Computed values

AuH₃SI₃ (Pc, monoclinic)
functional: r²SCAN+rVV10
Au 5d orbital occupancy per atom: 9.5
centre of gravity of the occupied Au 5d states with respect to the Fermi energy: -4.10 eV
H 1s orbital occupancy per atom: 0.6
centre of gravity of the occupied H 1s states with respect to the Fermi energy: -7.69 eV
S 3p orbital occupancy per atom: 4.0
centre of gravity of the occupied S 3p states with respect to the Fermi energy: -6.80 eV

Rh₂SiSb (P2₁/m, monoclinic)
functional: r²SCAN
volume-specific absorption cross-section σ_abs/V of a small sphere in H₂O (400–700 nm): 12 μm²/μm³
volume-specific absorption cross-section σ_abs/V of a small sphere in H₂O (700–1350 nm): 4.1 μm²/μm³

CrSbO4 (I-4m2)
functional: HSE06
computed Eg: 3.04 eV

Zr₄SiC₂ (Cmcm, orthorhombic)
functional: r²SCAN
remark: metallic, and in good metals electrons carry most of the heat
κel at 300 K from the Wiedemann–Franz relation: 16 W/mK
B/G: 1.64
longitudinal sound velocity: 7.07 km/s
transverse speed of sound: 4.10 km/s
Debye-averaged speed of sound: 4.55 km/s
ΘD: 535 K
glass limit of κ_lat: 1.3 W/mK

Zn₂(SeO₃)F₂ (Pnma, orthorhombic)
functional: r²SCAN
r2SCAN band gap without spin-orbit coupling: 4.99 eV

La₃CrAl₃Ge₂ (P6̄2m, hexagonal)
functional: r²SCAN
volume scaling exponent of the magnetic moment: 0.77
bulk modulus under hydrostatic loading: 69.3 GPa

MnSc₃Hf₃N₈ (R3̄m, rhombohedral)
functional: r²SCAN
magnitude of ms(Mn) with SOC: 2.65 μB

LaNi₂Cu (R3̄m, rhombohedral)
functional: r²SCAN
electronic DOS at the Fermi energy: 0.63 per eV per atom

MgZr₄Pd₅ (P4/mmm, tetragonal)
functional: r²SCAN
formation energy from the elements: -0.61 eV/atom

LiInNb₃Cl₉ (P1̄, triclinic)
functional: r²SCAN
ΔE_hull: 0.0 meV atom⁻¹
E_coh: 4.06 eV/atom
mass per unit volume: 3.65 g/cc

t-selenium
functional: GW (G0W0@r²SCAN)
computed direct gap Eg^dir: 1.81 eV
QP weight at the VBM: 0.75
renormalisation factor Z at the conduction-band minimum: 0.75
computed fundamental gap including spin–orbit effects: 1.63 eV
computed minimum direct band gap with spin-orbit coupling: 1.72 eV
measured: smallest direct gap = 1.95 eV (at an unstated temperature), band gap = 1.8 eV (298 K)

Ag₅ZnGa₂ (Pbam, orthorhombic)
functional: r²SCAN
average Bader volume of Ag: 17.5 Å^3
average Bader volume of Zn: 13.7 Å^3
average Bader volume of Ga: 15.6 Å^3

LiMn2F7 (C2/c)
functional: HSE06
computed direct gap Eg^dir: 3.39 eV

ullmannite nickel antimony sulfide
functional: r²SCAN
Im ε_inter at ħω = 3 eV: 19
Im ε_inter at ħω = 5 eV: 8.5

BaSeF (C2/m, monoclinic)
functional: r²SCAN+rVV10
VB1–VB2 splitting: 0.27 eV

LaZn₃P₃ (P6₃/m, hexagonal)
functional: r²SCAN
average QTAIM charge of La: 1.74 e
average QTAIM charge of Zn: 0.60 e
average QTAIM charge of P: -1.17 e